DFT results

PbCdI4 (R-3m) by PBE+D3(BJ) => harmonic mean of the directional hole effective masses 0.914 m_e, VRH shear modulus G 7.21 GPa, modulus of elasticity (Hill average) 18.72 GPa, second-order elastic constant C11 30.68 GPa, second-order elastic constant C12 13.48 GPa
P₂Pt (P-3m1) by PBE+D3(BJ) => volume 14.5 Å³ per atom [measured: P2Pt (Pa-3): volume 15.40 Å³/atom (diffraction)]
AlPO4 (I-4) by PBE => lowest Γ-point phonon frequency excluding acoustic modes (imaginary reported as negative) 123.5 cm⁻¹
YScN2 (Imma) by PET-OMat-S (machine-learned potential) => ΔHf -1.81 eV/atom
Ge₂MoRuSi₂ (Amm2) by MACE-MPA-0 (machine-learned potential) => ΔHf -0.22 eV/atom
Bi₂Y (Cmce) by PW91 => density of states N(E) averaged over approximately EF ± 0.4 eV 0.415 states/eV per atom
Hf₂LaNaO₆ (P4/mmm) by HSE06 => calculated lowest direct band-gap energy E_dir 5.286 eV
ordered CuSn₀.₅Ge₀.₅O₃ (R3) by PBEsol0 => net magnetization 0.20 Bohr magnetons per atom
ClCsI₂Sn (P4/mmm) by GW (G0W0 from PBE) => calculated band-gap energy 1.03 eV
Bi₃SbZr₅ (P6₃/mcm) by PBE => density of states N(E) averaged over approximately EF ± 0.4 eV 0.652 states/eV per atom
Fe₂Mn (I4/mmm), uniaxial strain ∥ [110]: -3% by MEAM (force field) => volume 12.0 Å³ per atom
N₅Sc₂Y₃ (R-3m) by PBE => volume 13.4 Å³ per atom